Calculated properties

[PBE+D3] anti-ReO3 tricopper nitride: average volume per atom = 13.5 Å³/atom [experiment: volume 13.87 Å³/atom (diffraction)]
[r²SCAN] Os2La (P63/mmc, no. 194): average volume per atom = 19.2 Å³/atom [experiment: Os2La (Fd-3m): volume 19.29 Å³/atom (diffraction)]
[SCAN] cadmium dichloride (R-3m, no. 166): average volume per atom = 25.8 Å³/atom [experiment: volume 24.94 Å³/atom (diffraction)]
[optB86b-vdW] Na3Li(SO4)2·6H2O (R3c): average volume per atom = 9.6 Å³/atom
[rVV10] chalcopyrite CuInSe2 (I-42d): average volume per atom = 25.9 Å³/atom [experiment: volume 24.29 Å³/atom (diffraction)]
[revPBE] alpha-tellurium(IV) oxide: average volume per atom = 17.3 Å³/atom [experiment: volume 14.70 Å³/atom (diffraction)]
[LAK] Ag3PO4 (P-43n): average volume per atom = 14.3 Å³/atom [experiment: volume 13.68 Å³/atom (diffraction)]
[HSEsol] PdGa (P213): average volume per atom = 14.4 Å³/atom [experiment: volume 14.68 Å³/atom (295 K, diffraction)]
[r2SCAN0] Cr3C2 (Pnma): average volume per atom = 9.9 Å³/atom [experiment: volume 9.02 Å³/atom (diffraction)]
[HSEsol] double perovskite barium yttrium tantalate (Fm-3m, no. 225): average volume per atom = 14.7 Å³/atom
[vdW-DF-cx] Ti3O5(OH)2 (C2/m): average volume per atom = 11.6 Å³/atom [experiment: volume 11.31 Å³/atom (300 K, diffraction)]
[PET-OMat (a learned potential that was trained on PBE), at its own relaxed structure and not DFT's] L12 FePd3 (Pm-3m): average volume per atom = 14.7 Å³/atom
[revPBE+D3] RbSb (P212121, no. 19): average volume per atom = 41.6 Å³/atom [experiment: volume 42.17 Å³/atom (diffraction)]
[GGA-PBEsol] 1T-zirconium disulphide: average volume per atom = 22.4 Å³/atom
[HSE] BaZnOS (Cmcm): average volume per atom = 19.6 Å³/atom [experiment: volume 19.47 Å³/atom (240 K, diffraction)]
[revPBE] tetragonal Heusler SnFeRh2: average volume per atom = 15.5 Å³/atom
[HSE06+D3] B33 NiZr: average volume per atom = 15.7 Å³/atom [experiment: volume 16.65 Å³/atom (diffraction)]
[HSE] InBiBa2Se5 (Cmc21, no. 36): average volume per atom = 30.9 Å³/atom [experiment: volume 30.29 Å³/atom (293 K, diffraction)]
[B3LYP] NiLa (Cmcm, no. 63): average volume per atom = 24.1 Å³/atom
[r²SCAN] In2Zn3S6 (P3m1, no. 156): average volume per atom = 21.6 Å³/atom [experiment: volume 22.29 Å³/atom (diffraction)]
[r²SCAN] InNaTe2 (I4/mcm, no. 140): average volume per atom = 31.8 Å³/atom [experiment: volume 31.53 Å³/atom (diffraction)]
[B3LYP] Cu3Au-type Cu3Pd: average volume per atom = 13.5 Å³/atom [experiment: volume 12.56 Å³/atom (diffraction)]
[BLYP] hcp lutecium: average volume per atom = 29.8 Å³/atom [experiment: volume 29.50 Å³/atom (diffraction)]
[r2SCAN0] hexagonal lanthanum oxysulphide (P-3m1, no. 164): average volume per atom = 19.7 Å³/atom [experiment: volume 19.70 Å³/atom (diffraction)]